Simulation summary

At the GGA-PBE level, rhombohedral RuNi in R-3m ((0001) in-plane biaxial strain of +0.8%) shows a cell volume per atom of 12.6 Å3/atom.
According to DFT-LDA, InGaNAs in R3m has a cell volume per atom of 18.2 Å3/atom.
According to PET-MAD-S 1.6 (machine-learned potential), monoclinic ordered Ge0.25Si0.75O2 in C2/m has a cell volume per atom of 8.2 Å3/atom.
According to vdW-DF, trigonal Sn3TiS4Se4 in P-3m1 has a cell volume per atom of 26.8 Å3/atom.
At the GGA-PBEsol level, trigonal ordered Ga0.5Al0.5P in P3m1 (under an applied pressure of 1 GPa) shows a cell volume per atom of 20.0 Å3/atom.
According to GGA-PBEsol, hexagonal Ni7Al2Sn2 in P-6m2 has a cell volume per atom of 13.1 Å3/atom.
According to GGA-PBEsol, orthorhombic Ta2NbGe6 in C222 ((010) in-plane biaxial strain of +3%) has a cell volume per atom of 16.6 Å3/atom.
At the GGA-PBEsol level, cubic Ba2BiTaSe6 in Fm-3m shows a cell volume per atom of 29.8 Å3/atom.
According to PET-OMAD-S (machine-learned potential), cubic Ba2ZrTiO6 in Fm-3m ([110] axis strained uniaxially by -1%) has a cell volume per atom of 13.5 Å3/atom.
According to MACE-MPA-0 (machine-learned potential), Sr2RuTiO6 in P4/mmm (at 8 GPa) has a cell volume per atom of 11.9 Å3/atom.
At the PET-OMAD-S (machine-learned potential) level, trigonal ordered ZnS0.5Se0.5 in P3m1 shows a cell volume per atom of 20.8 Å3/atom.
According to DFT-LDA, monoclinic ordered In2S1.5Se1.5 in P2/m has a cell volume per atom of 23.4 Å3/atom.
At the GGA-PBEsol level, tetragonal CaLaSn6 in P4/mmm ((110) in-plane biaxial strain of -1%) shows a cell volume per atom of 25.8 Å3/atom.
According to GGA-PBE, trigonal IrCo2Ni in P3m1 ([1-100] axis strained uniaxially by -0.5%) has a cell volume per atom of 12.1 Å3/atom.
At the DFT-LDA level, defect chalcopyrite CdGa2Te4 shows a cell volume per atom of 30.8 Å3/atom. Measurements on it find a volume of 31.32 Å³/atom (diffraction).
According to r²SCAN, tetragonal FePt2Co in P4/mmm has a cell volume per atom of 13.6 Å3/atom.